First-principles data

lithium lanthanum cobalt oxide LiLa4CoO8 [C2/m]
functional: HSE06
theoretical minimum direct energy gap: 4.15 eV
theoretical density: 6.94 g cm⁻³

SiAsH [R-3]
functional: r2SCAN
theoretical density: 3.20 g cm⁻³
cohesive energy of the solid: 3.33 eV/atom

Ca2LaO2(AsO4) [Cmc21]
functional: r2SCAN
formation enthalpy: -2.88 eV/atom

cesium potassium phosphide CsK2P [F-43m]
functional: r²SCAN+rVV10
formation enthalpy: -0.27 eV/atom

KCu2O4 [C2/m]
functional: r²SCAN+rVV10
volume: 14.6 Å^3/atom

Ni-Ga compound Ni5Ga4 [P-31m]
functional: r2SCAN
volume: 11.8 Å^3/atom

nickelskutterudite (NiAs3) [Im-3]
functional: r2SCAN
volume: 18.1 Å^3/atom

Li8Sb2O9 [C2/m]
functional: HSE06
theoretical minimum direct energy gap: 4.51 eV

Na2ZnAlF7 weberite
functional: HSE06
theoretical band-gap energy: 7.37 eV

MgH(BH4) [P61]
functional: DD-RSH-CAM
theoretical band-gap energy: 9.86 eV

thallium(III) bromide (TlBr3) [I4132]
functional: r²SCAN+rVV10
volume: 43.0 Å^3/atom

copper titanium oxide CuTi2O5 [C2/c]
functional: r²SCAN+U
theoretical density: 4.68 g cm⁻³
decomposition energy ΔEd (compound minus competing phases): 94 meV atom⁻¹

delafossite silver indium oxide [R-3m]
functional: HSE06
theoretical band-gap energy: 1.63 eV
observed: optical gap = 1.9 eV (optical onset)

K-Be-Bi compound KBeBi [P63/mmc]
functional: r²SCAN+rVV10
net magnetization: 0.00 Bohr magnetons per atom

cadmium selenite (CdSeO3) [Pnma]
functional: r²SCAN+rVV10
bulk elastic modulus: 90 GPa

yttrium iron nitride YFeN2 [Pnma]
functional: r2SCAN
volume: 12.2 Å^3/atom

GdLuCu2Ge2 [Pmn21]
functional: r2SCAN
theoretical density: 9.02 g cm⁻³
decomposition energy ΔEd (compound minus competing phases): 12 meV atom⁻¹
cohesive energy of the solid: 4.68 eV/atom
DOS at the Fermi level: 0.13 per eV per atom

Cu3TeS3Br [R3m]
functional: r2SCAN
net magnetization: 0.00 Bohr magnetons per atom

Na2Ga2O(BO3)2 [Ama2]
functional: HSE06
volume: 12.1 Å^3/atom

vanadium molybdenum boride VMoB4 [R3m]
functional: PBE
theoretical density: 6.00 g cm⁻³
decomposition energy ΔEd (compound minus competing phases): 42 meV atom⁻¹
cohesive energy of the solid: 6.67 eV/atom
DOS at the Fermi level: 0.32 per eV per atom

sodium manganese oxide Na8MnO [P-3m1]
functional: r2SCAN
formation enthalpy: -0.35 eV/atom

rubidium lanthanum chloride Rb3LaCl6 [R-3c]
functional: HSE06
theoretical band-gap energy: 6.53 eV

sodium titanium vanadium oxide NaTi2VO6 [C2/m]
functional: r²SCAN+U
remark: the magnetic order is undecided
site magnetic moment (max.): 1.44 μB
μ_0M_s: 0.20 T
energy by which FM order is favored over the best competing order: 0.0 meV per magnetic atom

mercury thallium oxide HgTl2O [R-3m]
functional: HSE06+D3
theoretical minimum direct energy gap: 0.15 eV
theoretical density: 11.03 g cm⁻³

Sm-Mg-Pt compound Sm2MgPt2 [P4/mbm]
functional: r2SCAN
formation enthalpy: -1.08 eV/atom

tantalum tungsten sulfide TaWS [P4/nmm]
functional: PBE
formation enthalpy: -0.42 eV/atom

cesium manganese arsenide CsMn2As2 [I4/mmm]
functional: r2SCAN
volume: 26.6 Å^3/atom

Cs3Sn2O3Br [P-3m1]
functional: r²SCAN+rVV10
theoretical density: 4.94 g cm⁻³
decomposition energy ΔEd (compound minus competing phases): 14 meV atom⁻¹
cohesive energy of the solid: 3.86 eV/atom

manganese selenide Mn4Se5 [C2/m]
functional: r2SCAN
theoretical density: 5.37 g cm⁻³
decomposition energy ΔEd (compound minus competing phases): 30 meV atom⁻¹
cohesive energy of the solid: 3.66 eV/atom
DOS at the Fermi level: 0.32 per eV per atom

Li-Mg-Bi compound Li6Mg3Bi4 [R3m]
functional: r2SCAN
formation enthalpy: -0.55 eV/atom

Pb3IF5 [P21/m]
functional: PBE
formation enthalpy: -2.06 eV/atom

Co-Zr-Pb compound Co2ZrPb [Fm-3m]
functional: r2SCAN
theoretical density: 10.80 g cm⁻³
decomposition energy ΔEd (compound minus competing phases): 104 meV atom⁻¹
cohesive energy of the solid: 4.59 eV/atom
DOS at the Fermi level: 0.20 per eV per atom